[DFT (LDA)] BaCu3O4 (Cmmm), +3% biaxial strain in the (001) plane: lattice constant a = 5.582 Å, lattice constant b = 11.17 Å, c lattice constant = 3.724 Å, mass density = 5.604 g/cm³, avg. NN distance r_NN = 2.029 Å, minimum first-shell distance around O = 1.909 Å [expt.: BaCu3O4 (Cmmm): a = 5.54, b = 10.97, c = 3.94 Å (diffraction, on the paper's own axes)]
[DFT (PBEsol)] monoclinic CrMnSi₂ (P2₁, monoclinic): magnetization M = 0.49 Bohr magnetons per atom
[SevenNet-l3i5 (machine-learned potential)] rhombohedral ordered SnGe₀.₅Si₀.₅O₃ (R3, rhombohedral): average volume per atom = 14.9 Å³/atom
[DFT (r2SCAN)] tetragonal zirconium orthogermanate (P-42₁m, tetragonal): computed electronic band gap = 2.92 eV
[PET-MAD-S 1.6+D3(BJ) (machine-learned potential)] zinc-blende cadmium(II) telluride (F-43m, cubic), (111) in-plane biaxial strain of +1% (remark: without LO-TO splitting): highest-frequency Γ mode without LO–TO splitting = 136 cm⁻¹ [expt.: unstrained CdTe (F-43m): highest zone-centre phonon 141 cm⁻¹ (Raman scattering)]
[DFT (LDA)] monoclinic NbPt₂Se₆ (C2/m, monoclinic): average volume per atom = 20.7 Å³/atom
[DFT (PBEsol)] hexagonal Mg2Ni (P6222), -2.4% biaxial strain in the (10-10) plane: average volume per atom = 16.1 Å³/atom [expt.: unstrained Mg2Ni (P6222): volume 17.25 Å³/atom (diffraction)]
[PET-OMAD-S (machine-learned potential)] trigonal InAu₂Sb₃ (P3m1, trigonal): average volume per atom = 30.2 Å³/atom
[DFT (PBEsol)] TlGaSeTe, two-dimensional (2D) nanosheet (remark: doubtful): electron affinity = 3.90 eV
[DFT (LDA)] orthorhombic GaAlNP (Pmm2, orthorhombic), -0.5% strain applied along the [100] axis: computed electronic band gap = 0.00 eV
[rev-vdW-DF2+U] cubic Pr₂CoTiO₆ (Fm-3m, cubic): density of states at the Fermi level = 1.489 states/eV per atom, spin polarisation of the electronic states near the Fermi level = 93.14 %, highest spin moment of any atom = 2.284 μB
[HSE06@PBE] orthorhombic ordered Ga₀.₅Al₀.₅Sb₀.₇₅As₀.₂₅ (Amm2, orthorhombic): computed electronic band gap = 0.83 eV